hybrid DFT (HSE06) run on delafossite CuGaO2 (R-3m) finished: computed bandgap energy = 2.50 eV; vs experiment: band gap = 2.55 eV (powder, optical absorption)
r²SCAN+rVV10 run on HgBr2 (Cmc21) finished: atomic volume = 31.5 Å³ per atom; vs experiment: volume = 32.73 Å³/atom (diffraction)
r²SCAN+rVV10 run on Ba2P (P-3m1) finished: volumetric mass density = 3.37 g/cc, signed distance to the hull of all other phases (positive above) = 38 meV per atom, cohesive energy E_c = 3.69 eV per atom, density of states at the Fermi level = 0.47 per eV per atom
r²SCAN+rVV10 run on TeW (P63/m) finished: enthalpy of formation = -0.03 eV per atom
DFT (r2SCAN) run on Ga3Y4 (P4/mmm) finished: atomic volume = 25.3 Å³ per atom
r²SCAN+U run on O6ReSr2Ti (P4/m) finished: enthalpy of formation = -2.95 eV per atom
DFT (r2SCAN) run on CsMn2SSb (I4mm) finished: computed bandgap energy = 0.63 eV
DFT (r2SCAN) run on NaO3Ru (Pnna) finished: atomic volume = 11.8 Å³ per atom
DFT (r2SCAN) run on LiOs2P2 (I4/mmm) finished: incompressibility = 168 GPa, shear modulus = 72 GPa, modulus of elasticity = 189 GPa
DFT (r2SCAN) run on H6KNaNi2 (P63/mmc) finished: atomic volume = 9.6 Å³ per atom
DFT (r2SCAN) run on O7ScVW (P31c) finished: magnetization M = 0.00 μB per atom
DFT (r2SCAN) run on B2 AlRh (Pm-3m) finished: volumetric mass density = 8.17 g/cc, cohesive energy E_c = 5.68 eV per atom, density of states at the Fermi level = 0.22 per eV per atom; vs experiment: density = 8.1 g/cm³ (X-ray)
DFT (r2SCAN) run on Fe3ZnB2 (C2/m) (remark: the magnetic order is undecided) finished: largest atom-resolved magnetic moment = 2.26 Bohr magnetons, saturation magnetic polarisation J_s = 0.00 T, modulus of the electron spin polarization P(E_F) = 0.0 %, energy of the lowest non-ferromagnetic order relative to the ferromagnetic state = -3 meV per magnetic atom
hybrid DFT (HSE06) run on CsLuO2 (P3121) finished: computed bandgap energy = 4.60 eV
r²SCAN+rVV10 run on F8GeHf (Cccm) finished: shear modulus = 27 GPa, modulus of elasticity = 67 GPa
DFT (r2SCAN) run on Y4Pd3 (I-43d) finished: enthalpy of formation = -0.74 eV per atom
r²SCAN+rVV10 run on AuBiBr6 (C2/c) finished: volumetric mass density = 5.93 g/cc, cohesive energy E_c = 2.41 eV per atom
DD-r²SCANH with spin-orbit coupling run on MgZnTiO4 (P4322) finished: computed bandgap energy = 5.39 eV
DFT (r2SCAN) run on CuGaNb (Cmcm) finished: volumetric mass density = 8.73 g/cc, signed distance to the hull of all other phases (positive above) = -25 meV per atom, cohesive energy E_c = 4.71 eV per atom, density of states at the Fermi level = 0.32 per eV per atom
DFT (r2SCAN) run on BaHgZn (Pnma) finished: magnetization M = 0.00 μB per atom
a Pourbaix diagram (r²SCAN+U, with tabulated energies of ions and oxides) run on BaCo2O8P2 (R-3) finished: highest atomic fraction in aqueous or gaseous species (excluding O and H atoms) at pH 0 over the potential range 1.23 to 1.8 V = 100 %, Pilling–Bedworth ratio for the O-containing solids formed at the material's least stable point from 1.23 to 1.8 V at pH 0 = 0.0, maximum aqueous decomposition free energy ΔG_pbx between 1.23 and 1.8 V at pH 0 = 0.19 eV per atom
r²SCAN+rVV10 run on F2Ge (P41212) finished: enthalpy of formation = -2.20 eV per atom; vs experiment: F2Ge (P212121): formation enthalpy = -157.35 kcal/mol (298 K)
DFT (PBE) run on LiN2Ta (I41/amd) finished: magnetization M = 0.00 μB per atom
DFT (r2SCAN) run on CrRhPt2 (P4/mmm) finished: largest atom-resolved magnetic moment = 2.90 Bohr magnetons, saturation magnetic polarisation J_s = 0.48 T, modulus of the electron spin polarization P(E_F) = 39 %
r²SCAN+D4 run on Al2TaO5F (C2/m) finished: enthalpy of formation = -3.30 eV per atom
r²SCAN+rVV10 run on BaBr4Pb (P321) finished: atomic volume = 31.2 Å³ per atom
DFT (PBE) run on KNi2P2 (I4/mmm) finished: magnetization M = 0.00 μB per atom
the learned potential PET-MAD, at its own relaxed structure and not DFT's run on B3C2Rh3Y2 (P4/nmm) finished: volume of the structure optimised with an ML potential alone = 12.70 Å³ per atom, E_form (relaxed and evaluated with an ML potential) = -0.670 eV per atom, MLIP hull distance at the MLIP-optimized geometry = 24 meV per atom
hybrid DFT (HSE06) run on CuRhS2 (P3m1) finished: computed bandgap energy = 0.91 eV
DFT (r2SCAN) run on S5ScTi4 (C2) finished: enthalpy of formation = -1.68 eV per atom
r²SCAN+rVV10 run on In5P3Te3 (Pmm2) finished: volumetric mass density = 5.31 g/cc, signed distance to the hull of all other phases (positive above) = 16 meV per atom, cohesive energy E_c = 3.22 eV per atom, density of states at the Fermi level = 0.00 per eV per atom
DFT (PBE) run on Cs3Rh2Cl9 (R3m) finished: volumetric mass density = 3.47 g/cc, signed distance to the hull of all other phases (positive above) = -53 meV per atom, cohesive energy E_c = 3.20 eV per atom